DFT results

Task: estimate the PET-OMat-S (machine-learned potential) result for wurtzite GaN (remark: without LO-TO splitting).
Answer: maximum zone-center phonon frequency (no LO-TO splitting) 669 cm⁻¹
Experiment gives it a highest zone-centre phonon of 692 cm⁻¹ (300 K, inelastic x-ray scattering).

Task: estimate the SCAN result for AlBiFe2O6 [R3] (-0.75% uniaxial strain along [0001]).
Answer: average electron effective mass 1.70 m_0

Task: estimate the PBEsol result for ZrMoMn2Ru4 [R-3m] (+1.5% biaxial strain in the (0001) plane, other dimensions held).
Answer: mean distance to the closest neighbouring atom 2.602 angstrom, shortest Mn nearest-neighbour distance 2.588 angstrom and longest Mn–X distance (X = first-shell neighbor) 3.099 angstrom

Task: estimate the GFN1-xTB (tight binding) result for wurtzite InP.
Answer: B0 68 GPa
Experimentally, InP (cubic, F-43m) has a bulk modulus of 71 GPa.

Task: estimate the revPBE result for Pb2TiSnO6 [I4mm] (+0.5% biaxial strain in the (001) plane).
Answer: cell volume per atom 16 A^3/atom

Q: What does LDA give for ordered Zr0.5Ti0.5Si0.5Ge0.5 [Pm] (at 9 GPa)?
A: The density of electronic states g(E) within roughly 0.2 eV on either side of the Fermi level is 0.256 states/eV per atom.

Q: What does HSE06 give for a two-dimensional structure of Ti2MoS4Se2 (remark: doubtful)?
A: The CBM depth below vacuum is 6.1 eV.

Q: What does PBE+D3(BJ) give for WTi3S3Se5 [Pm] (+2.25% biaxial strain in the (001) plane)?
A: The density of electronic states g(E) within roughly 0.4 eV on either side of the Fermi level is 0.553 states/eV per atom, the E(ε) − E(0) is 10.21 meV atom⁻¹ and the average in-plane normal stress (+ tensile, − compressive) is 3.861 GPa.

Q: What does r2SCAN give for ordered Sn0.3Ge0.4Si0.3 [Cm] (-1% biaxial strain in the (001) plane)?
A: The density of electronic states g(E) within roughly 0.2 eV on either side of the Fermi level is 0.039 states/eV per atom, the E(ε) − E(0) is 2.296 meV atom⁻¹ and the average in-plane normal stress (+ tensile, − compressive) is -1.370 GPa.

Q: What does LAK give for KCo2Mg9 [P6/mmm] (on the lattice of KCo2In9)?
A: The density of electronic states g(E) within roughly 0.4 eV on either side of the Fermi level is 0.661 states/eV per atom.

Task: estimate the LDA result for a two-dimensional structure of Sn3S2Se4 (remark: doubtful).
Answer: CBM depth below vacuum 5.4 eV

Q: What does LDA give for VTa2NbO8 [Pmmm]?
A: The total magnetic moment per atom is 0.2 μB per atom.

Task: estimate the PBEsol result for YScInN3 [P3m1] (-2.4% biaxial strain in the (11-20) plane, other dimensions held).
Answer: theoretical energy gap 1.1 eV

Q: What does EAM (force field) give for L12 PtAu3 (+1% uniaxial strain along [111], other dimensions held)?
A: The E(ε) − E(0) is 1.361 meV atom⁻¹ and the uniaxial stress σ (positive in tension) is 2.491 GPa.

Task: estimate the PBEsol result for RuCu [P4/mmm].
Answer: density of electronic states g(E) within roughly 0.2 eV on either side of the Fermi level 1.383 states/eV per atom and ⟨vF⟩ 3.747 10⁵ m/s

Q: What does PBE give for Heusler Ni2MnSn [Fm-3m]?
A: The total magnetic moment per atom is 1.0 μB per atom.
In the lab, it shows a saturation moment per atom of 1.01 μB (L21).

Q: What does PET-OMat-S+D3(BJ) (machine-learned potential) give for Li2ZrWO6 [R3]?
A: The softest optical mode frequency at q = 0 (negative if unstable) is 152.2 cm⁻¹.

Q: What does PBE give for Cd6S3Se2Te [P3m1]?
A: The ρ is 5.048 g cm⁻³, the mean distance to the closest neighbouring atom is 2.620 angstrom, the cell parameter a is 4.336 angstrom, the c-axis length is 21.34 angstrom and the mean Cd-site bond distance (CN = 4) is 2.663 angstrom.

Task: estimate the PBEsol+D3 result for rock-salt InAs.
Answer: theoretical energy gap 0.0 eV
As measured, InAs (phase not stated) has a band gap of 0.36 eV (typical value).

Q: What does HSE06@PBE give for ordered In0.75Ga0.25S [P3m1]?
A: The theoretical energy gap is 1.6 eV.

Q: What does PBE give for HfWTi2O8 [P-4m2] (+2% biaxial strain in the (110) plane)?
A: The cell parameter a is 3.923 angstrom, the c-axis length is 9.992 angstrom, the ρ is 6.332 g cm⁻³, the mean distance to the closest neighbouring atom is 1.988 angstrom, the shortest Hf nearest-neighbour distance is 2.036 angstrom and the longest Hf–X distance (X = first-shell neighbor) is 2.151 angstrom.

Task: estimate the LDA (VWN) result for a two-dimensional structure of LaYGeI2 (+1.5% biaxial strain in its plane).
Answer: average electron effective mass 0.27 m_0

Q: What does r2SCAN give for ReMoO6 [P4/mmm] (-1% uniaxial strain along [100])?
A: The density of electronic states g(E) within roughly 0.2 eV on either side of the Fermi level is 0.156 states/eV per atom, the E(ε) − E(0) is 2.708 meV atom⁻¹ and the uniaxial stress σ (positive in tension) is -6.618 GPa.

Q: What does HSE06@PBE give for CdZn5O6 [P3m1]?
A: The theoretical energy gap is 1.7 eV.

Task: estimate the PBE+D3(BJ) result for ZrTe5 [Cmcm] (+2% uniaxial strain along [100]).
Answer: cell volume per atom 33 A^3/atom

Q: What does PBEsol give for a two-dimensional structure of ordered W0.5Mo0.5Te2 (+1% biaxial strain in its plane)?
A: The E(ε) − E(0) is 2.750 meV atom⁻¹ and the average in-plane stress (tensile positive) is 1.258 N/m.

Q: What does LDA give for PbSi5C3Ge3 [P3m1]?
A: The density of electronic states g(E) within roughly 0.4 eV on either side of the Fermi level is 0.282 states/eV per atom.

Task: estimate the LDA result for MgAg2La [Fm-3m].
Answer: density of electronic states g(E) within roughly 0.2 eV on either side of the Fermi level 0.846 states/eV per atom and ⟨vF⟩ 4.299 10⁵ m/s

Q: What does MACE-MPA-0 (machine-learned potential) give for TiP [Fm-3m] (started as rocksalt)?
A: The E_form is -1.1 eV/atom.
When TiP (hexagonal, P63/mmc) is measured, the formation enthalpy is -283 kJ/mol (298 K).

Task: estimate the PBE+D3(BJ) result for Bi2Te3 [R-3m].
Answer: theoretical energy gap 0.3 eV
As measured, Bi2Te3 (R-3m) has a band gap of 0.13 eV (298 K).

Q: What does PBEsol give for Sr2TiMnO6 [P4/mmm] (+0.8% biaxial strain in the (001) plane) (remark: not the ground state)?
A: The total magnetic moment per atom is 0.3 μB per atom.

Q: What does PBEsol give for a two-dimensional structure of ordered VSe1.5Te0.5 (+2.4% biaxial strain in its plane) (remark: doubtful)?
A: The CBM depth below vacuum is 5.1 eV.